1. rock-salt NaBr in Fm-3m, on the r2SCAN+rVV10 structure: G0W0 from r2SCAN, plus r2SCAN's shift by spin-orbit coupling calculated band gap E_g 7.14 eV [expt.: band gap 7.1 eV]
2. TiNiSb in F-43m: PBE calculated band gap E_g 0.00 eV